First-principles data

Compound & Space group & System & Functional & Remark & Result & expt. \\
\hline
tetragonal K2PdCl4 (potassium tetrachloropalladate) & P4/mmm, no. 123 & (100) in-plane biaxial strain of +1.2% & r2SCAN meta-GGA & - & volume 29.6 Å3/atom & unstrained K2PdCl4 (P4/mmm): volume = 28.77 Å³/atom (diffraction) \\
galena (lead(II) sulfide) & - & initial structure: rock salt & DFT-LDA & - & volume 25.0 Å3/atom & volume = 26.06 Å³/atom (250 K, diffraction) \\
orthorhombic SrNiO2 & Cmcm, no. 63 & antiferromagnetic order between adjacent (100) planes & DFT (PBEsol) & - & net magnetic moment μ 0.00 μB/atom & - \\
wurtzite zinc sulphide & P6_3mc, no. 186 & - & HSE06@PBE & - & calculated minimum direct energy gap 3.213 eV & band gap = 3.87 eV \\
FeTiO3 & R-3 & on the lattice of FeNiO3 & PBE+rVV10L & - & net magnetic moment μ 0.80 μB/atom & - \\
monoclinic AuAsP2S7 & C2, no. 5 & - & DFT (PBE) & - & calculated minimum direct energy gap 1.183 eV & - \\
rhombohedral AlBP2 & R3m, no. 160 & - & SevenNet-l3i5 (machine-learned potential) & - & C44 53.42 GPa; ν (Hill average) 0.288; Vickers hardness (empirical model) 7.512 GPa; longitudinal sound velocity vl (polycrystalline) 7.928 km s⁻¹; polycrystalline shear wave velocity 4.323 km s⁻¹; Debye temperature derived from elastic moduli 575.1 K & - \\
hexagonal WSTe & P-6m2, no. 187 & uniaxially strained by +3% along [1-100] & PET-OMat-S+D3(BJ) (machine-learned potential) & - & volume 21.1 Å3/atom & - \\
HgSb3 & Pm-3m & on the lattice of HgBi3 & SCAN & - & mean density of states in a window of roughly ±0.2 eV centred on EF 0.773 states/eV per atom & - \\
GePbO2 & P4mm & - & rev-vdW-DF2 & - & formation energy from the elements -1.23 eV per atom & - \\
Ruddlesden–Popper gadolinium titanium oxysulfide & - & - & PBE+U & - & net magnetic moment μ 0.00 μB/atom & - \\
hexagonal Au4CuAl5 & P-6m2, no. 187 & - & DFT (PBEsol) & - & formation energy from the elements -0.21 eV per atom & - \\
tetragonal CoNiSnSi & P4mm, no. 99 & (001) in-plane biaxial strain of -0.5% & DFT (PBE) & doubtful & mean density of states in a window of roughly ±0.2 eV centred on EF 0.641 states/eV per atom & - \\
tetragonal Ca2TiVO6 & P4/mmm, no. 123 & - & DFT (PBEsol) & doubtful & formation energy from the elements -3.01 eV per atom & - \\
2H-tungsten diselenide & P6_3/mmc, no. 194 & uniaxially strained by +1% along [11-20] & PBE+D3(BJ) & without LO-TO splitting & highest-frequency Γ mode without LO–TO splitting 304 1/cm & unstrained WSe2 (P63/mmc): highest zone-centre phonon = 310 cm⁻¹ (resonant Raman scattering) \\
Zr2GeSiO8 & Cmm2 & on the lattice of Zr2TiSiO8 & DFT (PBE) & without LO-TO splitting & highest-frequency Γ mode without LO–TO splitting 778 1/cm & - \\